DFT results

Crystal; Symmetry; Case; Method; Result; measured
(110) PdAu₂Sn₂Sb₂ surface; C2/m; 7.9 Å film; DFT (r2SCAN); "mean distance to the nearest neighbour 2.702 Å; distance between the film's outermost nuclei 6.299 Å; shortest distance between two atoms 2.678 Å"; -
In₃Te₄; R3̄m; -; SOGGA; density of states within about 0.4 eV of the Fermi level 0.239 states/eV per atom; -
tantalum diarsenide (TaAs₂); C2/m; -; DFT (r2SCAN); "lattice constant a 9.365 Å; lattice constant b 3.418 Å; lattice constant c 7.799 Å; density 10.14 g/cm³; mean distance to the nearest neighbour 2.601 Å; β of the conventional cell 119.8 °"; a = 9.329, b = 3.385, c = 7.753 Å (powder XRD, on the paper's own axes), density = 10.34 g/cm³ (NbAs2 type, X-ray density, X-ray diffraction)
SrNiAl2; R-3m; (11-20) surface, 12.5 Å film; DFT (r2SCAN); density of states within about 0.2 eV of the Fermi level 0.656 states/eV per atom; -